Computed values

TaMo$_5$Pt$_2$ in P-4m2 | GGA-PBEsol | calculated band gap: 0.00 eV
hcp Re, (10-10) biaxial strain, ε$_∥$ = +3%, ε$_⊥$ = 0 | GGA-PBE | calculated band gap: 0.00 eV [measured: unstrained Re (P63/mmc): band gap = 0 eV (a metal, no gap)]
BN in P-6m2 | PBE0 | calculated band gap: 6.45 eV [measured: optical gap = 6.04 eV (deep-UV cryogenic micro-photoluminescence of the exciton)]
B$_2$AsBi in P-4m2, at the lattice parameters of B$_2$AsSb | GGA-PBEsol | calculated band gap: 0.17 eV
rutile SnO2 in P42/mnm, -0.5% uniaxial strain along [001] | WC | calculated band gap: 0.88 eV [measured: SnO2 (P42/mnm): band gap = 3.5 eV (n-type electrode)]
TeSe$_3$ in R-3c | r²SCAN | calculated band gap: 0.00 eV
moissanite-6H (SiC), -0.8% [0001] uniaxial strain | BLYP | calculated band gap: 2.29 eV [measured: unstrained SiC (6H, P63mc): band gap = 3.02 eV (indirect)]
RbBiS$_2$ in R-3m | r²SCAN+D4 | calculated band gap: 1.71 eV [measured: band gap = 1.36 eV (300 K, thermal gap)]
ZnO, biaxially strained by +2.25% in the (0001) plane | GW (G0W0 from PBE) | calculated band gap: 1.85 eV [measured: unstrained ZnO (P63mc): band gap = 3.2 eV (300 K)]
perovskite KMgF$_3$, (001) biaxial strain, ε$_∥$ = +2.4%, ε$_⊥$ = 0 | GW (G0W0 from PBE) | calculated band gap: 11.03 eV
L10 AuCu in P4/mmm, +0.5% biaxial strain in the (001) plane | PBEsol+D3(BJ) | calculated band gap: 0.00 eV
GaAlN$_2$ in R3m | HSE06@PBE | calculated band gap: 4.03 eV